DFT results

HSE06 predicts that Na12Nb4O15(O2) in P1 has a computed band gap of 4.90 eV.

r²SCAN gives AlGe3NiPd3 in No. 6 a density of 8.49 g/cm³, an energy above competing phases of 51 meV/atom, a cohesive energy of 4.48 eV/atom and a states at Fermi level of 0.24 per eV per atom.

HSE06 gives Ca2GeSiN4 in I-4 an energy of formation of -0.97 eV/atom.

r²SCAN+rVV10 predicts that Ca3Se2Te in No. 164 has a net moment of 0.00 μB/atom.

r²SCAN+rVV10, for its lowest face predicts that C32Cs4Rb2Te9 in No. 25 has a surface energy of 0.13 J/m² and a work function of 3.67 eV.

r²SCAN+rVV10 predicts that IRuSb(201) in No. 198 has a surface energy of 1.14 J/m2.

r²SCAN predicts that the (102) surface of Ni4Ge3Si in P21/m (no spin) has a surface energy of 1.62 J/m2.

r²SCAN+U gives wurtzite BeO(21-30) a surface energy of 1.63 J/m2.

r²SCAN gives As3Be2SbSi2 in No. 5 a density of 4.31 g/cm³, an energy above competing phases of 34 meV/atom and a cohesive energy of 3.69 eV/atom.

r²SCAN predicts that C2Re2W in No. 194 (face: (0 0 1), rich: C) has a surface energy of the lowest termination of (001) where C is richest of 3.57 J/m².

r²SCAN gives CuLi24P4Zn7(0001) in No. 156 (remark: on the second side of (0001), next to Li and Zn) a barrier to splitting adsorbed N2 in r2SCAN of 0.82 eV.

HSE06 predicts that Mg8PtMo15O56 in P1 (remark: the magnetic order is undecided) has a largest atomic moment of 0.68 μB and a magnetisation of 0.00 T.

r²SCAN+rVV10 predicts that Li2MgSb2Zn in No. 115 has a bulk modulus of 44 GPa.

r²SCAN+U predicts that NiO24Ti11(100) in No. 71 (on: anion) has an adsorption energy of H on an anion of -2.90 eV.

r²SCAN+U+rVV10 gives CuO8Sr4 in No. 9 a density of 4.93 g/cm³ and an energy above competing phases of 37 meV/atom.

HSE06+D3 gives Dy2Mg2NiCuBi4 in R3m (remark: 4f levels left out) a computed band gap of 0.00 eV.

r²SCAN gives O4SiTi(112) in No. 63 a surface energy of 0.56 J/m2.

r²SCAN predicts that rutile GeO2 has a density of 6.22 g/cm³, an energy above competing phases of -472 meV/atom and a cohesive energy of 5.00 eV/atom. In the lab, it shows a density of 6.239 g/cm³ (tetragonal, 298 K) and a cohesive energy of 340.9 kcal/mol, or 4.928 eV per atom (rutile).

r²SCAN gives O4ScV in No. 12 an energy of formation of -3.12 eV/atom.

r²SCAN gives the (201) surface of Li3Ag2AuGa6O12 in C2/m a surface energy of 1.03 J/m2.

r²SCAN predicts that InSi2Tb6(100) in No. 71 has a work function of 3.07 eV.

r²SCAN+U+rVV10 gives FeN2O6(111) in No. 61 an ionization energy of 6.87 eV.

r²SCAN+rVV10 gives As3Ga3MgTe in No. 160 an energy of formation of -0.46 eV/atom.

r²SCAN gives MnN3Ni8Zn3 in No. 51 an energy of formation of -0.20 eV/atom.

r²SCAN gives C2HfTa2 in No. 164 a net moment of 0.00 μB/atom.

HSE06 gives BaBeF4O2Si in No. 4 a computed least direct gap of 7.68 eV.

r²SCAN gives La5O6 in C2/m a volume of 18.3 Å³/atom.

HSE06 predicts that BN in No. 186 has a computed band gap of 6.94 eV. In experiments on BN (adamantine), the band gap is 6.5 eV (300 K).

r²SCAN+rVV10 gives BiLiNi in No. 62 a density of 8.35 g/cm³, an energy above competing phases of 107 meV/atom, a cohesive energy of 3.20 eV/atom and a states at Fermi level of 0.46 per eV per atom.

r²SCAN gives CrO4Ta in No. 113 a shear modulus of 116 GPa and a Young's modulus of 299 GPa. Experimentally, CrO4Ta (alloy, P42/mnm) has a shear modulus of 107 GPa and a Young's modulus of 268 GPa.

HSE06 predicts that CsS12Se6TaW8 in No. 194 has a computed least direct gap of 2.11 eV.

r²SCAN predicts that AlFe4HSiTi2(021) in No. 47 (treated as non-magnetic) has a surface energy of 2.88 J/m2.